Computed values

1. NbBr4 (C2/m): r2SCAN+D4 V/N 29.6 Å3/atom [observed: volume = 28.93 Å³/atom (298 K, diffraction)]
2. hexagonal Ti2Mn3Si (P6_3/mmc), no spin: r2SCAN meta-GGA V/N 12.6 Å3/atom
3. rhombohedral Na2La2HgO5 (R-3m): r2SCAN meta-GGA V/N 17.3 Å3/atom
4. FeCl3 (Cm): r2SCAN+rVV10 V/N 23.5 Å3/atom [observed: FeCl3 (R-3): volume = 23.04 Å³/atom (diffraction)]
5. pyrochlore manganese pyroantimonate: r2SCAN meta-GGA V/N 11.9 Å3/atom [observed: Mn2Sb2O7 (P3121): volume = 11.80 Å³/atom (diffraction)]
6. rhombohedral LiFe3O6 (R3): r2SCAN meta-GGA V/N 9.5 Å3/atom
7. trigonal Mg2Sc3SbO9 (P3): r2SCAN meta-GGA V/N 11.3 Å3/atom
8. tetragonal barium triselenide (BaSe3) (P-42_1m): r2SCAN+rVV10 V/N 28.2 Å3/atom [observed: volume = 28.15 Å³/atom (diffraction)]
9. Ca2NiWO6 (R3): r2SCAN+U V/N 11.6 Å3/atom [observed: Ca2NiWO6 (P21/c): volume = 11.50 Å³/atom (diffraction)]
10. orthorhombic potassium triselenide (K2Se3) (Pnma): HSE06 hybrid DFT V/N 31.8 Å3/atom [observed: K2Se3 (Cmc21): volume = 30.89 Å³/atom (diffraction)]
11. tetragonal Ca2FeRuB2 (P-4m2): r2SCAN+rVV10 V/N 18.8 Å3/atom
12. triclinic NaSrTiRuO6 (P-1): r2SCAN+U V/N 11.6 Å3/atom
13. BeSO4·4H2O (P-4m2): r2SCAN+rVV10 V/N 9.5 Å3/atom [observed: BeH8SO8 (I-4c2): volume = 9.55 Å³/atom (diffraction)]
14. Li3BiO4 (C2/m): r2SCAN meta-GGA V/N 10.2 Å3/atom
15. orthorhombic silver copper sulfide (AgCuS) (Cmcm): DFT (PBE) V/N 19.2 Å3/atom [observed: volume = 18.00 Å³/atom (diffraction)]
16. Co3NSe (Fd-3m): DFT (PBEsol) V/N 11.2 Å3/atom
17. Al3MoO6 (Pna21): r2SCAN+U V/N 9.8 Å3/atom
18. Na4Mn2P2O (I4mm): r2SCAN meta-GGA V/N 17.6 Å3/atom
19. LaRh5 (P6/mmm): r2SCAN meta-GGA V/N 17.3 Å3/atom
20. Na2BaFeV2O8 (P-3m1): r2SCAN+U V/N 13.7 Å3/atom [observed: volume = 13.65 Å³/atom (293 K, diffraction)]
21. monoclinic AgMn2FeO6 (C2/m): r2SCAN+U V/N 12.9 Å3/atom
22. orthorhombic magnesium telluride (MgTe) (Pnnm): r2SCAN+rVV10 V/N 33.8 Å3/atom [observed: MgTe (P63mc): volume = 33.00 Å³/atom (diffraction)]
23. monoclinic KSiB3 (Cm): r2SCAN+rVV10 V/N 12.7 Å3/atom
24. NaN5 (Cm): HSE06 hybrid DFT V/N 13.3 Å3/atom
25. monoclinic CaBe2F6 (P2): r2SCAN meta-GGA V/N 11.2 Å3/atom
26. orthorhombic Mn2FeCl6 (Pnnm): r2SCAN+U V/N 22.2 Å3/atom
27. MnVReO7 (R3): r2SCAN+U V/N 18.9 Å3/atom
28. monoclinic CuMg2Ni3O6 (Cm): r2SCAN meta-GGA V/N 9.2 Å3/atom
29. monoclinic BaCu2ThTe4 (C2/m): DFT (PBEsol) V/N 30.3 Å3/atom
30. orthorhombic potassium chromium trifluoride (KCrF3) (Fmmm): r2SCAN+U V/N 14.5 Å3/atom [observed: KCrF3 (I4/mcm): volume = 14.69 Å³/atom (diffraction)]
31. Sc3WO6 (Ia-3): r2SCAN meta-GGA V/N 11.9 Å3/atom
32. cubic RbKO (F-43m): r2SCAN meta-GGA V/N 23.6 Å3/atom